crystal	space group	system	lab value	theory	result
orthorhombic barium vanadium oxide BaV2O6	C222	P(O) center (site 1 of 5), sublattice concentration 1/18	-	vdW-DF2	calculated largest spacing between adjacent energy levels near the Fermi level 0.958 eV; calculated gap between the highest occupied and lowest unoccupied levels 0.671 eV
rhombohedral Cu3NbSe3Te	R3m	S(Te) center, sublattice concentration 1/4	-	rVV10	calculated largest spacing between adjacent energy levels near the Fermi level 1.129 eV; calculated gap between the highest occupied and lowest unoccupied levels 1.129 eV
tetragonal calcium tungsten oxide CaWO4	I41/a	-	-	TASK	calculated largest spacing between adjacent energy levels near the Fermi level 5.313 eV; calculated gap between the highest occupied and lowest unoccupied levels 5.313 eV
Mg2PN3	Cmc21	Au substituting for P, 16.7% Au	undoped Mg2PN3 (Cmc21): band gap 5.0 eV (powder, diffuse reflectance)	HSE06	calculated largest spacing between adjacent energy levels near the Fermi level 2.678 eV; calculated gap between the highest occupied and lowest unoccupied levels 1.052 eV; net spin magnetisation per cell 2 μB; maximum site-projected spin moment 0.459 μB